First-principles data

| Formula | Symmetry | Case | Method | Volume per atom [Å³/atom] | measured |
|---|---|---|---|---|---|
| indium niobate | P2/c, monoclinic | - | r²SCAN | 12 | volume 11.96 Å³/atom (diffraction) |
| V₃Bi₅O₁₅ | P1, triclinic | - | r²SCAN+U | 14 | - |
| Cr₃Al₂Ca₃O₁₂ | Ia-3d, cubic | - | r²SCAN+U | 11 | - |
| Li2CuO3 | C2/m | - | r²SCAN+U+rVV10 | 8 | - |
| Cs₂Cl | P4/nmm, tetragonal | - | vdW-DF3-opt2 | 59 | - |
| Al₁₂Zn₂CdNi₃ | I4₁/amd, tetragonal | - | r²SCAN | 16 | - |
| ZnGeAsP | Cc, monoclinic | - | r²SCAN | 21 | - |
| Ba3GaN3HF | Cc | - | r²SCAN | 18 | - |
| KZnN | P63/mmc | - | r²SCAN | 16 | - |
| Mo₆CaS₈ | P-1, triclinic | - | r²SCAN | 19 | - |
| MgMo2N3 | P63/mmc | - | r²SCAN | 10 | - |
| TiSiO4 | I41/amd | no spin | r²SCAN | 10 | - |
| W₃TiO₈ | P3m1, trigonal | - | r²SCAN+U | 11 | - |
| Ni₉O₁₄ | C2/m, monoclinic | - | r²SCAN+U | 10 | - |
| Zn₇Cu₁₁Pd₂ | Pmmm, orthorhombic | - | r²SCAN | 13 | - |
| SnInYTe₃ | P3m1, trigonal | - | r²SCAN+rVV10 | 33 | - |
| Cd₃HgGeTe₆ | P2₁, monoclinic | - | HSE06 | 35 | - |
| TlW3Re3Se8 | R3 | - | HSE06 | 22 | - |
| Au₂BaGe₂ | I4/mmm, tetragonal | - | r²SCAN | 23 | - |
| molybdenum ditelluride | C2/m, monoclinic | - | r²SCAN+D4 | 26 | MoTe2 (P63/mmc): volume 24.96 Å³/atom (diffraction) |
| GaLa₄Te₃ | P2/c, monoclinic | - | r²SCAN+rVV10 | 34 | - |
| aluminum arsenate | I4₁md, tetragonal | - | r²SCAN | 9 | AlAsO4 (P3121): volume 13.61 Å³/atom (173 K, diffraction) |
| Be₃Zn₂Si₅N₁₀ | Pc, monoclinic | - | HSE06 | 9 | - |
| ScInO3 | R-3 | - | HSE06 | 12 | - |
| Re9Ir | Amm2 | - | r²SCAN | 15 | - |
| V₂Sc₃YB₁₂ | P6/mmm, hexagonal | - | r²SCAN | 9 | - |
| Mg2PbBi2 | P-3m1 | - | r²SCAN+rVV10 | 31 | - |
| HfSnS3 | P21/c | - | r²SCAN | 23 | HfSnS3 (Pnma): volume 23.42 Å³/atom (diffraction) |
| PbNiO2 | C2/c | - | r²SCAN+U | 18 | - |
| LaCuO3 | R-3c | - | r²SCAN | 12 | volume 11.54 Å³/atom (diffraction) |
| Bi₂SeS₂ | R-3m, rhombohedral | - | r²SCAN+rVV10 | 27 | - |
| Al₄AgK₃O₈ | P2₁/c, monoclinic | - | r²SCAN+rVV10 | 14 | - |